Simulation summary

BaSn5 (space group #191) by r2SCAN → bulk modulus 39 GPa
K6SrCl8 (space group #225) by HSE06 → computed Eg^dir 6.51 eV, computed Eg^SOC 6.47 eV, calculated density 1.96 g/cm³, energy relative to competing phases 2 meV per atom
HfNb2C3 (space group #164) by r2SCAN → spin polarization of the current (negative for minority spin) 0.00 %, lowest intraband plasma frequency over all polarization directions 4.85 eV, largest plasma energy ħω_p along any direction 5.68 eV, resistivity × mean free path (ρλ) 12.3 10⁻¹⁶ Ω m², ρλ along the best axis 11.4 10⁻¹⁶ Ω m², (ρλ)_max (worst axis) 14.6 10⁻¹⁶ Ω m²
tungsten(IV) selenide (space group #160) by G₀W₀@r2SCAN → G₀W₀ onset energy for fast impact ionization by hot electrons 3.95 eV, computed G₀W₀ QP energy gap taken as input to the ionization rates 1.20 eV, onset energy of fast impact ionization for holes (G0W0) 4.4 eV, G_0W_0 lifetime τe at E − E_CBM = 15 eV 0.55 fs; vs experiment: WSe2 (phase not stated): band gap = 1.2 eV (multilayer, approximate)
Cd5SeS4 (space group P21) by r2SCAN+rVV10 → shear modulus 15 GPa, Young's modulus of elasticity 43 GPa
double perovskite calcium magnesium tungstate, (010) slab by r2SCAN → γ_surf 1.23 J/m^2
Cu2ZnSiTe3S (space group #8), temperature: 300 by Boltzmann equation in r2SCAN → average lattice thermal conductivity at 300 K from the Boltzmann transport equation with r2SCAN 6.00 W/m·K, lattice contribution to the thermal conductivity along the least conducting axis at 300 K, calculated by solving the BTE with the r²SCAN functional 5.52 W/m·K, lattice thermal conductivity anisotropy ratio κ_max/κ_min at 300 K (BTE, r2SCAN) 1.16, mean phonon Γ/ω (r2SCAN, 300 K) 1.7 %, r2SCAN coherence fraction κC/(κP + κC) at 300 K 1.18 %
In3AlP4 (space group #121), temperature: 300 by Boltzmann equation in r2SCAN+rVV10 → average lattice thermal conductivity at 300 K from the Boltzmann transport equation with r2SCAN 35.28 W/m·K, lattice contribution to the thermal conductivity along the least conducting axis at 300 K, calculated by solving the BTE with the r²SCAN functional 33.59 W/m·K, lattice thermal conductivity anisotropy ratio κ_max/κ_min at 300 K (BTE, r2SCAN) 1.08, mean relative phonon linewidth at 300 K (dispersion-corrected r2SCAN) 0.5 %
ilmenite NaBiO3 (space group R-3) by HSE06 → computed energy gap 2.79 eV; vs experiment: optical gap = 2.6 eV (at an unstated temperature)
Ta3Nb2Ru (space group #74) by r2SCAN → calculated density 13.42 g/cm³, energy relative to competing phases 14 meV per atom, E_coh 7.38 eV per atom, D(EF) 0.77 per eV per atom
CeTiGe (space group #139) by r2SCAN → computed energy gap 0.00 eV; vs experiment: CeTiGe (P4/nmm): band gap = 0 eV (a metal, no gap)
CsCl-type cadmium monoxide by r2SCAN, from the Fermi surface → mean free-carrier plasma frequency ωpl 1.11 eV
La2Cu15Al2 (space group R-3m) by linear response in r2SCAN → λe-ph 0.48
BaAl2Sb2O7 (space group #155) by the Bethe-Salpeter equation for an X-ray absorption spectrum (on r2SCAN's bands) (remark: at one of O's 2 sites) → Bethe–Salpeter O 1s photoabsorption cross section at the lowest-energy peak 1.74 Mb
As4Se5 (space group #4) by r2SCAN → electronic contribution to the dielectric constant from r2SCAN 7.50
LuCu2O4 (space group I41/a), (211) surface by r2SCAN → γ_surf 1.37 J/m^2
cadmium indium telluride (space group #82), temperature: 300 by Boltzmann equation in PET-MAD, on a structure that the potential relaxed and DFT didn't → coherence fraction κC/κL at 300 K (MLIP, BTE) 1.45 %, four-phonon scattering fraction for heat-carrying phonons at 300 K (BTE, MLIP) 11.6 %, Λ50 at 300 K (phonon BTE, MLIP) 69.3 nm, a-axis lattice thermal conductivity at 300 K (BTE, machine-learned potential) 2.66 W/m·K, phononic thermal conductivity κph parallel to the crystallographic b axis at 300 K from the BTE with a machine learning potential (MLP) 2.66 W/m·K, phonon thermal conductivity along the c axis at 300 K from the BTE with an ML potential 3.26 W/m·K; vs experiment: thermal conductivity = 1.2 W/(m K) (300 K)
hexagonal Mn5Si3 (space group P63/mcm) by r2SCAN → shear modulus 88 GPa, Young's modulus of elasticity 220 GPa
BaCu2GeS4 (space group #152) by r2SCAN → calculated density 4.47 g/cm³, energy relative to competing phases -3 meV per atom, E_coh 4.16 eV per atom; vs experiment: BaCu2GeS4 (trigonal): density = 4.32 g/cm³ (directly measured, not X-ray)
Sr5Ag2O8 (space group I4/mmm), (111) surface by r2SCAN → γ_surf 1.07 J/m^2
barium triselenide (space group #113) by a calculation of effective masses (r2SCAN on HSE06's structure, without spin-orbit coupling) → splitting between the spin-up and spin-down conduction band minima 0.00 eV, energy separation to the next conduction band at the CBM 0.33 eV, minimum splitting between the top two valence bands near the VBM 0.00 eV, lowest hole effective mass in any crystal direction 1.96 m_0, hole effective mass in the heaviest direction 2.41 m_0, energy separation between the VBM and the opposite-spin valence band edge 0.00 eV
Nd2GeI2 (space group P-3m1) by Boltzmann equation in r2SCAN+rVV10 → relative coherence contribution to the lattice thermal conductivity at 300 K (BTE, r2SCAN) 0.88 %, lattice thermal conductivity anisotropy ratio κ_max/κ_min at 300 K (BTE, r2SCAN) 7.61, lattice contribution to the thermal conductivity along the least conducting axis at 300 K, calculated by solving the BTE with the r²SCAN functional 0.88 W/m·K, mean relative spectral width of the phonon modes at 300 K from Boltzmann transport theory at the r²SCAN level 0.79 %, average lattice thermal conductivity at 300 K (r2SCAN+rVV10) 4.78 W/m·K
Fe5Co2 (space group #166) by r2SCAN → principal plasma energy ratio ħω_p,mid/ħω_p,max 1, fraction of incident solar radiation absorbed by a flat surface 38 %, visible light transmittance of a film 200 nm thick 0.00 %, plasmonic figure of merit −ε′/ε″ at 555 nm 0.01, 555 nm reflectivity 52 %, absolute reflectance anisotropy between polarizations at 555 nm 1 points
Na2NiO2 (space group #36) by r2SCAN+U+rVV10 → ΔEf -1.34 eV per atom